| Compound | Symmetry | System | Functional | Remark | Result | experiment |
|---|---|---|---|---|---|---|
| HfS2 | - | sheet, +1.5% biaxial strain in its plane | PBEsol | - | conduction-band effective mass 0.44 m₀ | - |
| YNi₂B₂C | I4/mmm | -2% biaxial strain in the (001) plane | vdW-DF-cx | - | mean atomic volume 10.4 Å^3/atom | - |
| MoSi₂C₃ | P6₃mc | - | PET-OMat-S (machine-learned potential) | - | Voigt–Reuss–Hill shear modulus 95.70 GPa; Young's modulus (Voigt–Reuss–Hill average) 248.2 GPa; elastic constant C11 351.3 GPa; elastic constant C12 144.7 GPa; elastic constant C13 102.2 GPa; elastic constant C33 431.5 GPa | - |
| Cd₂ZrTiO₆ (cadmium zirconium titanium oxide) | P4/mmm | - | LDA | doubtful | density of states within about 0.2 eV of the Fermi energy 0.052 states/eV per atom | - |
| Nb₃AsP₂ | C2 | +0.8% biaxial strain in the (100) plane | r2SCAN | - | strain along the (100) plane normal -0.522 % | - |
| Hf₃ZrN₄ (hafnium zirconium nitride) | C2/m | - | PET-OMat-S (machine-learned potential) | - | K0 249 GPa | - |
| BiSb | Fm-3m | - | PBE+D4 | - | Fermi-surface average of vF 7.261 10⁵ m/s; relative total energy (P2/m phase taken as zero) 10.65 meV/atom | - |
| Ru-Rh compound RuRh | R3̄m | - | PBE | doubtful: the average over energy may be far from the value at the Fermi level itself, and can even change the other way | density of states within about 0.2 eV of the Fermi energy 1.062 states/eV per atom | - |
| Ga2SeS | P-6m2 | - | PBE+D3(BJ) | - | elastic constant C33 41.25 GPa; elastic constant C44 9.85 GPa; Poisson's ratio (Hill) 0.245 | - |
| LuTe₃ (lutetium telluride) | - | isolated sheet | r²SCAN+SOC | doubtful | WF 5.27 eV | - |
| bütschliite K₂CaC₂O₆ | - | - | SCAN | - | mean atomic volume 13.6 Å^3/atom | volume 13.80 Å³/atom (diffraction) |
| tetragonal ZrO₂ | - | -2% biaxial strain in the (110) plane | rigid-ion Morse (force field) | doubtful | mean atomic volume 10.7 Å^3/atom | unstrained ZrO2 (P42/nmc): volume 11.13 Å³/atom (diffraction) |